First-principles data

According to PBEsol, BaCaO6Ti2 (Amm2) (at the lattice parameters of BaSrTi2O6) (remark: without LO-TO splitting) has a highest zone-center phonon frequency of 783 cm-1. In experiments on Cu2ZnSnSe4 (I-4) at ambient pressure, the highest zone-centre phonon is 236 cm⁻¹ (powder, Raman). At the r2SCAN level, Cu2ZnSnSe4 (I-42m) (at 8 GPa) (remark: without LO-TO splitting) shows a highest zone-center phonon frequency of 265 cm-1. At the PBE level, LuGdIn2 (Fm-3m) (remark: without LO-TO splitting) shows a highest zone-center phonon frequency of 114 cm-1. At the PET-MAD-S 1.6 (machine-learned potential) level, NiAs-type CuSn (uniaxially strained by -0.5% along [0001]) (remark: without LO-TO splitting) shows a highest zone-center phonon frequency of 231 cm-1.